First-principles data

crystal, space group, case, lab value, theory, result
Na2TiO3, C2/c, under uniaxial strain of +0.5% in the [001] direction, unstrained Na2TiO3 (phase not stated): density 3.19 g/cm³, PBEsol, lattice constant a 5.299 Å; lattice constant b 9.181 Å; lattice constant c 10.96 Å; density 3.587 g/cm³; mean distance to the nearest neighbour 2.071 Å; shortest distance from Ti to its first shell of neighbours 1.972 Å
EuMn2Sb2, P3m1, at 6 gigapascals, -, PBE, lattice constant a 4.324 Å; lattice constant c 7.238 Å; density 7.160 g/cm³; mean distance to the nearest neighbour 2.687 Å
Gd2Ru3Ga9, Cmcm, -, -, PBE+U, lattice constant a 12.96 Å; lattice constant b 7.598 Å; lattice constant c 9.779 Å
TaW, Cmmm, biaxially strained by -1.2% in the (100) plane, -, PBEsol, lattice constant a 3.247 Å; lattice constant b 4.518 Å; lattice constant c 4.454 Å; density 18.54 g/cm³; mean distance to the nearest neighbour 2.756 Å; shortest distance from Ta to its first shell of neighbours 2.756 Å
ordered ZrS1.5Te0.5, P3m1, biaxially strained by +3% in the (0001) plane, -, PBE+D3(BJ), lattice constant a 3.702 Å; lattice constant c 12.11 Å; density 4.694 g/cm³; mean distance to the nearest neighbour 2.648 Å; shortest distance from S to its first shell of neighbours 2.539 Å; longest distance from S to its first shell of neighbours 2.625 Å
Mg2CoO3, Immm, -, -, PBE+U, lattice constant a 2.982 Å; lattice constant b 4.329 Å; lattice constant c 8.956 Å
Li, Fm-3m, biaxially strained by +3% in the (111) plane, "unstrained Li (ccp, Fm-3m): density 0.5445 g/cm³ (78 K); unstrained Li (β, fcc, Fm-3m): a = 4.379 Å (low-temperature form)", PBEsol, lattice constant a 4.387 Å; density 0.546 g/cm³; mean distance to the nearest neighbour 3.057 Å; shortest distance from Li to its first shell of neighbours 3.057 Å; longest distance from Li to its first shell of neighbours 3.147 Å; strain normal to the (111) plane -1.494 %
Na2KScF6, Fm-3m, -, -, PBEsol, lattice constant a 8.855 Å; density 2.335 g/cm³; mean distance to the nearest neighbour 2.268 Å
ordered Zr0.5Ti0.5Si2, Amm2, biaxially strained by +2% in the (001) plane, -, PBEsol, lattice constant a 3.680 Å; lattice constant b 3.666 Å; lattice constant c 13.81 Å; density 4.483 g/cm³; mean distance to the nearest neighbour 2.567 Å; shortest distance from Si to its first shell of neighbours 2.429 Å
Ge2Sb2S5, -, two-dimensional crystal, -, r2SCAN, lattice constant a 3.861 Å; mean distance to the nearest neighbour 2.678 Å; height between the outermost atoms 12.71 Å
Zr2NbN3, P-3m1, -, -, PBEsol, lattice constant a 3.183 Å; lattice constant c 7.750 Å; density 7.749 g/cm³; mean distance to the nearest neighbour 2.237 Å; shortest distance from Nb to its first shell of neighbours 2.216 Å; longest distance from Nb to its first shell of neighbours 2.216 Å
Na6Mn7O14, R-3, -, -, PBE+U, lattice constant a 8.121 Å; lattice constant c 16.26 Å
SrSn2Si2, P-3m1, +0.75% uniaxial strain along [0001], -, PBE, lattice constant a 4.751 Å; lattice constant c 7.036 Å; density 4.603 g/cm³; mean distance to the nearest neighbour 2.837 Å; shortest distance from Sn to its first shell of neighbours 2.719 Å; longest distance from Sn to its first shell of neighbours 2.811 Å
Cd2Zn3S4Se, R3m, biaxially strained by -1.2% in the (0001) plane, -, PBEsol, lattice constant a 3.885 Å; lattice constant c 49.60 Å; density 4.827 g/cm³; mean distance to the nearest neighbour 2.379 Å; shortest distance from S to its first shell of neighbours 2.311 Å; longest distance from S to its first shell of neighbours 2.496 Å
Ta2MoVC4, C2/m, +2% biaxial strain in the (001) plane, -, r2SCAN, lattice constant a 10.38 Å; lattice constant b 3.164 Å; lattice constant c 5.325 Å; density 10.75 g/cm³; mean distance to the nearest neighbour 2.162 Å; shortest distance from C to its first shell of neighbours 2.143 Å
KSbN2O8, R-3, biaxially strained by -3% in the (0001) plane, -, PBE, lattice constant a 4.473 Å; lattice constant c 24.84 Å; density 3.668 g/cm³; mean distance to the nearest neighbour 1.544 Å; shortest distance from N to its first shell of neighbours 1.250 Å; longest distance from N to its first shell of neighbours 1.250 Å
low clinoenstatite MgSiO3, -, -, "a = 9.604, b = 8.81, c = 5.175 Å (293 K, powder X-ray diffraction, on the paper's own axes), density 3.2 g/cm³ (clinoenstatite)", PBE, lattice constant a 9.471 Å; lattice constant b 8.947 Å; lattice constant c 5.238 Å; density 3.083 g/cm³; mean distance to the nearest neighbour 1.709 Å; β of the conventional cell 102.9 °
ordered In0.5Al0.5N, P3m1, -, -, PBE, lattice constant a 3.347 Å; lattice constant c 16.41 Å; density 5.313 g/cm³; mean distance to the nearest neighbour 1.992 Å; shortest distance from In to another atom 2.110 Å
ordered InSe0.5S0.5, R3m, biaxially strained by +2.25% in the (0001) plane, -, PBE+D3(BJ), lattice constant a 4.049 Å; lattice constant c 24.05 Å; density 4.971 g/cm³; mean distance to the nearest neighbour 2.619 Å; shortest distance from In to its first shell of neighbours 2.576 Å; longest distance from In to its first shell of neighbours 2.800 Å
ordered Ge0.25Si0.75O2, Cmmm, biaxially strained by -3% in the (010) plane, -, PBE, lattice constant a 5.868 Å; lattice constant b 6.156 Å; lattice constant c 5.329 Å; density 4.914 g/cm³; mean distance to the nearest neighbour 1.755 Å; shortest distance from Ge to its first shell of neighbours 1.821 Å
ScGaO3, P63/mmc, biaxially strained by -1% in the (0001) plane, -, PBEsol, lattice constant a 3.256 Å; lattice constant c 11.85 Å; density 4.964 g/cm³; mean distance to the nearest neighbour 1.964 Å; shortest distance from Ga to its first shell of neighbours 1.880 Å; longest distance from Ga to its first shell of neighbours 1.966 Å
hcp Cu, P63/mmc, biaxially strained by +1.6% in the (0001) plane, "unstrained Cu (fc cubic, Fm-3m): density 8.96 g/cm³ (293 K)", PBEsol, lattice constant a 2.564 Å; lattice constant c 4.076 Å; density 9.090 g/cm³; mean distance to the nearest neighbour 2.519 Å; shortest distance from Cu to its first shell of neighbours 2.519 Å; longest distance from Cu to its first shell of neighbours 2.564 Å
Li2ScTaSe4, P2/m, -, -, PBE, lattice constant a 6.439 Å; lattice constant b 3.676 Å; lattice constant c 6.590 Å; density 5.917 g/cm³; mean distance to the nearest neighbour 2.672 Å; β of the conventional cell 90.20 °
ordered Sn0.2Si0.3Ge0.5, C2, under uniaxial strain of -2% in the [100] direction, -, PBEsol, lattice constant a 12.56 Å; lattice constant b 5.800 Å; lattice constant c 8.959 Å; density 4.830 g/cm³; mean distance to the nearest neighbour 2.436 Å; shortest distance from Sn to its first shell of neighbours 2.607 Å